Computed values

1. antiperovskite Ni₃InC: r2SCAN average volume per atom 11.3 Å³ per atom
2. rocksalt InN: PBEsol average volume per atom 12.6 Å³ per atom [observed: InN (P63mc): volume 15.39 Å³/atom (diffraction)]
3. ScTaAg (P4/nmm): AM05 average volume per atom 18.6 Å³ per atom
4. N₃Cl (Cmc2₁), pressurized to 2 GPa: r²SCAN+D3(BJ) average volume per atom 14.9 Å³ per atom
5. Hf₂TiSe₆ (R3̄): r²SCAN+D3(BJ) average volume per atom 24.1 Å³ per atom
6. Hf₄VS₆Se₄ (P3m1): rVV10 average volume per atom 23.0 Å³ per atom
7. NaTaO₂ (P6₃/mmc): PBEsol average volume per atom 10.8 Å³ per atom
8. CaNiSi (P4/nmm): OFR2 average volume per atom 18.1 Å³ per atom